{"compound": "tetragonal CoKO₂", "space_group": "P4/nmm", "method": "r2SCAN+U", "ΔH_f [eV per atom]": -1.44}
{"compound": "beta-lead dioxide", "method": "hybrid DFT (HSE06)", "ΔH_f [eV per atom]": -0.75, "experiment": "formation enthalpy = -66.12 kcal/mol (β, 298 K)"}
{"compound": "SiB6CP6", "space_group": "R3m", "method": "r2SCAN+rVV10", "ΔH_f [eV per atom]": -0.44}
{"compound": "RaBa14Bi6In6UO42", "space_group": "R-3", "method": "r2SCANh", "ΔH_f [eV per atom]": -2.26}
{"compound": "NiCu8P3", "space_group": "P63", "method": "DFT (r2SCAN)", "ΔH_f [eV per atom]": -0.08}
{"compound": "rhombohedral Ag₁₄O₃₇Sb₁₂", "space_group": "R3", "method": "DFT (r2SCAN)", "ΔH_f [eV per atom]": -1.07}
{"compound": "monoclinic Te₈V₉", "space_group": "Pm", "method": "DFT (r2SCAN)", "ΔH_f [eV per atom]": -0.53}
{"compound": "orthorhombic As₂CsS₃", "space_group": "Imm2", "method": "r2SCAN+rVV10", "ΔH_f [eV per atom]": -0.58}
{"compound": "triclinic AuF₄₇Sb₁₆", "space_group": "P1", "method": "optB86b-vdW", "ΔH_f [eV per atom]": -2.32}
{"compound": "GeMo7Si16O48", "space_group": "P2", "method": "r2SCAN+U", "ΔH_f [eV per atom]": -2.68}
{"compound": "NaBa4SiS4", "space_group": "I-4", "method": "DFT (r2SCAN)", "ΔH_f [eV per atom]": -1.91}
{"compound": "tetragonal cadmium chloride", "space_group": "P4₂/mnm", "method": "DFT (r2SCAN)", "ΔH_f [eV per atom]": -1.35, "experiment": "CdCl2 (R-3m): formation enthalpy = -391.5 kJ/mol (298 K)"}
{"compound": "orthorhombic B₂HoOs₂", "space_group": "Fddd", "method": "DFT (r2SCAN)", "ΔH_f [eV per atom]": -0.55}
{"compound": "orthorhombic RbF·H₂O", "space_group": "Pmma", "method": "DFT (r2SCAN)", "ΔH_f [eV per atom]": -1.79}
{"compound": "triclinic aluminium fluoride", "space_group": "P1̄", "method": "DFT (r2SCAN)", "ΔH_f [eV per atom]": -3.81, "experiment": "AlF3 (hexagonal, R-3c): formation enthalpy = -1510.4 kJ/mol (298 K)"}
{"compound": "tetragonal CaCo₂LaN₂", "space_group": "P4̄m2", "method": "DFT (r2SCAN)", "ΔH_f [eV per atom]": -0.76}
{"compound": "trigonal Ni₃ReTe₈", "space_group": "P3̄m1", "method": "DFT (r2SCAN)", "ΔH_f [eV per atom]": -0.10}
{"compound": "monoclinic B₄CP₄Si", "space_group": "Cm", "method": "r2SCAN+rVV10", "ΔH_f [eV per atom]": -0.41}
{"compound": "triclinic HO₃Sb", "space_group": "P1̄", "method": "r2SCAN+D4", "ΔH_f [eV per atom]": -1.31}
{"compound": "monoclinic silver telluride", "space_group": "Cc", "system": "spin-unpolarized", "method": "r2SCAN+rVV10", "ΔH_f [eV per atom]": -0.03, "experiment": "Ag2Te (P21/c): formation enthalpy = -37.3 kJ/mol, or -0.129 eV per atom"}
{"compound": "CsSc6In7Te14", "space_group": "R-3", "method": "r2SCAN+rVV10", "ΔH_f [eV per atom]": -0.91}
{"compound": "Er2RhSi3", "space_group": "Fddd", "method": "DFT (r2SCAN)", "ΔH_f [eV per atom]": -0.98}
{"compound": "rhombohedral Lu₆O₁₂W", "space_group": "R3̄", "method": "DFT (r2SCAN)", "ΔH_f [eV per atom]": -3.58}
{"compound": "rhombohedral boron sulfide", "space_group": "R3̄", "method": "optB86b-vdW", "ΔH_f [eV per atom]": -0.36, "experiment": "B2S3 (phase not stated): formation enthalpy = -56.6 kcal/mol (298 K)"}